{"compound": "wurtzite AlP", "space_group": "#186", "system": "(101̄0) surface, 13.4 Å thick", "method": "PBEsol", "surface energy [J/m2]": 0.9}
{"compound": "iron nickel oxide (FeNi₃O₄)", "space_group": "#221", "method": "PET-OMat-S (machine-learned potential)", "remark": "not the ground state", "shear modulus (Hill average) [GPa]": 74.95, "Young's modulus (Hill average) [GPa]": 198.2, "highest zone-centre vibration of the computed cell [cm⁻¹]": 464.9, "energy of mixing from FeO and NiO in the Fm-3m structure [meV/atom]": 24.69, "Poisson's ratio (Hill average)": 0.322, "longitudinal speed of sound in a polycrystal [km/s]": 6.729}
{"compound": "wurtzite CdTe", "system": "(101̄0) surface, 16.2 Å thick", "method": "r2SCAN", "remark": "doubtful: it includes the strain energy of another functional's geometry", "surface energy [J/m2]": 0.2}
{"compound": "MoS₂Te₂W", "space_group": "#156", "system": "vanadium atom occupying a tungsten lattice site, substituted fraction x = 1/4", "method": "PBE", "remark": "doubtful: it includes the strain energy of another functional's geometry", "substitution energy [eV]": -0.6}
{"compound": "strontium lanthanum iron oxide (Sr₂LaFeO₆)", "space_group": "#148", "system": "point defect K(Sr), substituted fraction x = 1/6", "method": "PBE", "lattice constant a [Å]": 5.953, "lattice constant c [Å]": 14.03, "mean distance from the doped site to its 6 nearest neighbours [Å]": 2.854, "change in volume per atom [%]": 0.773}
{"compound": "TaNbO5", "space_group": "Pmc21", "method": "PBEsol", "remark": "doubtful: it includes the strain energy of another functional's geometry", "energy of mixing from Ta2O5 and Nb2O5 in the Pbam structure [meV/atom]": 1.103}
{"compound": "magnesium cadmium telluride (Mg₂Cd₃Te₅)", "space_group": "#8", "system": "point defect Mgᵢ (q = 0), supercell of 30 atoms", "method": "HSE06@PBE", "calculated widest gap near the Fermi level [eV]": 0.872, "calculated gap between filled and empty levels [eV]": 0.872, "measured": "Cd0.6Mg0.4Te (alloy, F-43m): band gap = 2.35 eV (film, 5 K)"}
{"compound": "gold copper antimonide (AuCuSb₂)", "system": "(101̄0)-oriented film, roughly 11 Å in thickness, outermost Sb sites occupied by Ag", "method": "LDA", "work function [eV]": 4.9}
{"compound": "cubic perovskite BaO₃Zr", "method": "PBE", "mean electronic relative permittivity": 4.875, "long-wavelength refractive index (mean over directions)": 2.208, "birefringence (extraordinary less ordinary index)": 0.000, "measured": "electronic permittivity = 4"}
{"compound": "L12 Cu₃Pt", "method": "EAM (force field)", "elastic Debye temperature [K]": 287.2}
{"compound": "O₂Ti-B", "system": "(100) surface, 5.9 Å thick", "method": "PBE", "mean distance to the nearest neighbour [Å]": 1.849, "distance between the film's outermost nuclei [Å]": 4.095, "shortest distance between two atoms [Å]": 1.798}
{"compound": "Heusler VMn2Al", "space_group": "Fm-3m", "method": "PBEsol", "remark": "doubtful", "density of states within about 0.4 eV of the Fermi level [states/eV per atom]": 0.695, "spin polarisation near the Fermi level [%]": -75.69, "largest spin moment on one atom [μB]": 1.329, "measured": "ordered moment = 1.5 μB (L21, for Mn, 298 K, neutron powder diffraction)"}
{"compound": "cadmium zinc selenide (CdZnSe₂)", "space_group": "#115", "system": "point defect V(Cd) (q = 0), supercell of 32 atoms", "method": "LDA", "mean outward shift of the defect site's first shell of neighbours [Å]": -0.253, "largest shift of a host atom [Å]": 0.271}
{"compound": "Al₂NbO₁₂Pb₄Ta", "space_group": "#139", "system": "point defect V(O) (q = 0) (next to 1 Al and 1 Nb), supercell of 40 atoms", "method": "PBE", "calculated widest gap near the Fermi level [eV]": 1.350, "calculated gap between filled and empty levels [eV]": 0.000}
{"compound": "scandium gallium aluminum oxide (ScGaAl₂O₆)", "space_group": "#8", "method": "PBEsol", "lattice constant a [Å]": 12.26, "lattice constant b [Å]": 3.041, "lattice constant c [Å]": 5.823, "density [g/cm³]": 4.164, "mean distance to the nearest neighbour [Å]": 1.841, "mean distance from Sc to its 6 nearest neighbours [Å]": 2.088}
{"compound": "CdSe₅TeZn₅", "space_group": "#8", "method": "PBEsol", "shear modulus (Hill average) [GPa]": 24.21, "Young's modulus (Hill average) [GPa]": 63.92, "Poisson's ratio (Hill average)": 0.320}